Calculated properties

Formula, Symmetry, Case, Method, Remark, Result, measured
Ta3Nb2VN6, P321, -, vdW-DF-cx, -, density of states within about 0.4 eV of the Fermi level 0.158 states/eV per atom, -
PtNi3Al4, C2/m, "substitutional iridium on the platinum site, site fraction 1/4", DFT-PBE, -, density of states within about 0.4 eV of the Fermi level 0.411 states/eV per atom, -
Bi5SbTe9, Cm, "neutral missing tellurium atom (site 2 of 6), 30-site supercell, all Δμ = 0 relative to the elemental phases", PBE+D3, doubtful: it includes the strain energy of another functional's geometry, formation energy 1.8 eV, -
Mo3S4SeTe, Cm, -, r²SCAN+D3(BJ), -, lattice constant a 13.06 Å; lattice constant b 3.252 Å; lattice constant c 9.973 Å, -
Fe2CoNi3 (100), C2, 6.1 Å thick film, DFT-PBE, -, work function 4.9 eV, -
HfPtGe2, Pmn21, "(100) surface, 5.7 Å film", DFT (r2SCAN), doubtful: it includes the strain energy of another functional's geometry, surface energy 1.4 J/m2, -
Bi2Sb4Se6Te3, -, "P substituting for Se (next to 3 Sb) in a sheet, 1 in 12", DFT (LDA), -, work function 5.8 eV, -
TiMoC (11-20), P3m1, 4.5 Å thick film, DFT-PBE, -, density of states within about 0.2 eV of the Fermi level 0.822 states/eV per atom, -
HgZn4Te5, Cm, "neutral missing zinc atom (site 4 of 4), 30 atoms per supercell", DFT-PBE, doubtful, net spin moment of the cell 0.392 μB; largest spin moment on one atom 0.028 μB, -
TiGe2O6, C2/c, "(001) surface, 10.5 Å film", DFT-PBEsol, -, mean distance to the nearest neighbour 1.784 Å; distance between the film's outermost nuclei 10.02 Å; shortest distance between two atoms 1.735 Å, -
GaAlSb2, R3m, "(11-20) surface, 8.7 Å film", PET-OMAD-S+D3(BJ) (machine-learned potential), -, surface energy 0.8 J/m2, -
In, Im-3m, "(111) surface, 18.7 Å film", PBE+D3(BJ), -, calculated band gap 0.0 eV, "bulk In (phase not stated): band gap = 0 eV (a metal, no gap)"
WC-type MoC (11-20), -, 4.3 Å thick film, DFT-PBEsol, -, surface energy 3.8 J/m2, -
TaNbMo2As8, P1, -, DFT-PBE, -, density of states within about 0.4 eV of the Fermi level 0.427 states/eV per atom; energy of mixing from NbMoAs4 and TaMoAs4 in the Cm structure -0.240 meV/atom, -
NaMoSO (11-20), R3m, 7.6 Å thick film, DFT-PBEsol, -, mean distance to the nearest neighbour 2.131 Å; distance between the film's outermost nuclei 7.747 Å; shortest distance between two atoms 1.920 Å, -
2H-MoS2, P63/mmc, "Bi substituting for S, under +3.6% of biaxial strain in the (0001) plane, 1 in 16", PBE+D3(BJ), "doubtful: the moment doesn't fit the electron count, so bands are partly filled on this k-mesh", net spin moment of the cell 0.809 μB; largest spin moment on one atom 0.133 μB, -
Mg2ClBr3, P2/m, "2D sheet, layer number N = 1", HSE06@PBE, -, ionization potential 8.1 eV, -
Mo2GaC MAX phase, -, "at a (0001) biaxial strain of +1.2%, indices referred to the ordered structure's axes", DFT (LDA), -, density of states within about 0.4 eV of the Fermi level 0.567 states/eV per atom, -
YCo2Ge2, I4/mmm, "neutral missing yttrium atom, 25-site supercell, all Δμ = 0 relative to the elemental phases", DFT-PBEsol, -, formation energy 4.2 eV, -
Sb2Se3, Pnma, -, hybrid DFT (HSE06), -, calculated smallest direct gap 1.282 eV, "smallest direct gap = 1.17 eV (orthorhombic, 298 K)"
zinc-blende ZnTe (110), -, 19.3 Å thick film, r²SCAN+D3(BJ), -, ionization potential 5.4 eV, ionisation energy = 5.75 eV ((110) face)
Cu3In2AlO6 (100), C2/m, 5.1 Å thick film, DFT-PBEsol, -, ionization potential 5.5 eV, -
KAgO2 (010), P21/c, 3.7 Å thick film, HSE06@PBE, -, calculated smallest direct gap 3.312 eV, -
W4S7Se, Pm, "substitutional phosphorus on the sulfur site (site 2 of 7), x_P = 14.3%", PBE+D3(BJ), -, lattice constant a 5.512 Å; lattice constant b 3.181 Å; lattice constant c 11.96 Å; mean distance from the doped site to its 3 nearest neighbours 2.423 Å; change in volume per atom -1.401 %, -